compound  symmetry  case  measured  functional  remark  result
Mn-Sn compound Mn3Sn  Fm-3m  -  Mn3Sn (P63/mmc): volume 15.77 Å³/atom (diffraction)  SevenNet-0 (machine-learned potential)  not the ground state  volume 14.3 Å³ per atom
ordered Ta1.5Nb0.5O3  P-1  -  -  DFT-PBEsol  -  volume 13.5 Å³ per atom
CaCu2GeTe4  C2  -  -  DFT-PBEsol  -  energy relative to the I-42m order 44.88 meV/atom
Co-Pd-Ni compound Co2Pd2Ni3  Imm2  -  -  DFT-HSE06  -  density of states within about 0.2 eV of the Fermi level 0.309 states/eV per atom; spin polarisation near the Fermi level -28.51 %; largest spin moment on one atom 2.295 μB
Hf-Co-Cu compound Hf4CoCu3  Pmm2  -  -  DFT-r2SCAN  -  density of states within about 0.2 eV of the Fermi level 0.870 states/eV per atom
AuOSeY  Cmme  -  -  GW (G₀W₀@r²SCAN)  -  calculated smallest direct gap 0.924 eV
BrHOSr  P6_3mc  -  -  MACE-MPA-0 (machine-learned potential)  -  lowest optical phonon at the zone centre (negative if imaginary) 35.12 cm⁻¹
sodium aluminum silicide (NaAlSi)  P4/nmm  -2% biaxial strain parallel to (001)  unstrained NaAlSi (tetragonal anti-PbFCl type, P4/nmm): a = 4.125, c = 7.368 Å (single crystal, single-crystal X-ray diffraction)  DFT-PBEsol  -  lattice constant a 4.022 Å; lattice constant c 7.379 Å; density 2.172 g/cm³; mean distance to the nearest neighbour 2.715 Å; shortest distance from Na to its first shell of neighbours 3.061 Å; longest distance from Na to its first shell of neighbours 3.480 Å
Rh-Pt-Cu compound RhPt5Cu4  P4/mmm  -  -  RPA@r²SCAN  -  formation energy -0.11 eV per atom
Ru-Fe-Zn compound RuFeZn4  Pmmm  -  -  DFT-PBEsol  -  density of states within about 0.2 eV of the Fermi level 0.572 states/eV per atom; spin polarisation near the Fermi level -33.07 %; largest spin moment on one atom 2.110 μB; orbital moment of the most magnetic element 0.059 μB
Ta-Mo-Co-Cu compound TaMoCo5Cu  P4/mmm  -  -  DFT-PBEsol  -  bulk modulus 266 GPa
InGaAlSb3  Cm  -3% uniaxial strain along [001]  -  DFT-PBEsol  -  lowest optical phonon at the zone centre (negative if imaginary) 44.47 cm⁻¹
Hg2Mg4S3Se3  P3m1  -  -  DFT-PBEsol  -  volume 25.2 Å³ per atom
potassium vanadium nitride (KVN2)  Fd-3m  -  -  DFT (LDA)  -  Poisson's ratio (Hill average) 0.387; longitudinal speed of sound in a polycrystal 7.341 km/s; transverse speed of sound in a polycrystal 3.153 km/s; elastic Debye temperature 413.5 K
AsS2  C2/m  under uniaxial strain of +1% in the [010] direction  -  vdW-DF-C09  -  hole mass (harmonic mean over directions) 0.376 m_e
ε1-copper germanide  Pmmn  under uniaxial strain of +2% in the [100] direction  -  DFT-PBEsol  -  density of states within about 0.2 eV of the Fermi level 0.269 states/eV per atom; energy relative to the unstrained cell 2.115 meV/atom; uniaxial stress, positive in tension 2.777 GPa
BSSe  P-1  -  -  DFT (LDA)  -  hole mass (harmonic mean over directions) 0.739 m_e; shear modulus (Hill average) 12.35 GPa; Young's modulus (Hill average) 30.40 GPa; Poisson's ratio (Hill average) 0.231
Au-Co-Sn compound Au3CoSn3  R-3  -  -  DFT-PBEsol  -  formation energy 0.01 eV per atom
BiCd2O6Sb  R-3  -  -  PBEsol+D3  -  volume 13.8 Å³ per atom
cesium gold selenide (CsAuSe2)  P4/mbm  at 1 gigapascals  -  MACE-MPA-0+D3(BJ) (machine-learned potential)  -  volume 30.9 Å³ per atom
Co-Pd-Ni compound CoPd3Ni4  I4/mmm  -  -  DFT-PBEsol  -  bulk modulus 215 GPa
MnCo2InN  P4/mmm  -  -  DFT-PBEsol  -  density of states within about 0.2 eV of the Fermi level 1.054 states/eV per atom; spin polarisation near the Fermi level -14.28 %; shear modulus (Hill average) 73.41 GPa; Young's modulus (Hill average) 189.8 GPa; elastic constant C11 319.0 GPa; elastic constant C12 149.3 GPa
Ta-Nb-Mo compound Ta2NbMo3  P4/mmm  -  -  vdW-DF3-opt2  -  density of states within about 0.4 eV of the Fermi level 0.755 states/eV per atom
tin titanium selenide (SnTiSe4)  P-42c  at 4.5 gigapascals  -  DFT-r2SCAN  -  volume 25.8 Å³ per atom
Pd-Sn-Pb compound Pd5SnPb  P4/mmm  under uniaxial strain of -0.5% in the [001] direction  -  PET-MAD-S 1.6 (machine-learned potential)  -  volume 18.0 Å³ per atom
C6H14Cl2N2O2Zn  P-1  at 6 gigapascals  -  HSE06+D3(BJ)  -  calculated smallest direct gap 5.495 eV
Nb-V-Ir compound NbV4Ir  F-43m  cell parameters taken from NbV4Co  -  r²SCAN+rVV10  -  density of states within about 0.2 eV of the Fermi level 1.210 states/eV per atom
kesterite CZTS  -  -  -  mTASK  -  calculated smallest direct gap 1.095 eV
La2RhCd4Ge2  I4/mmm  -  -  MACE-MPA-0 (machine-learned potential)  -  volume 24.6 Å³ per atom
barium titanium aluminum oxide (BaTi2AlO6)  Cm  -  -  MS-PBEl  doubtful: it includes the strain energy of another functional's geometry  formation energy -2.80 eV per atom
Mg-Co-Ga compound Mg3Co4Ga  P4/mmm  -  -  rMS-RPBEl  doubtful: it relaxed to a cell whose proportions differ from the given one's by over 8%  magnetic moment 0.34 μB per atom
calcium niobium tin germanide (Ca2Nb2SnGe)  Cmcm  under uniaxial strain of +0.5% in the [010] direction  -  DFT-PBEsol  -  density of states within about 0.4 eV of the Fermi level 0.626 states/eV per atom; energy relative to the unstrained cell 0.152 meV/atom; uniaxial stress, positive in tension 0.410 GPa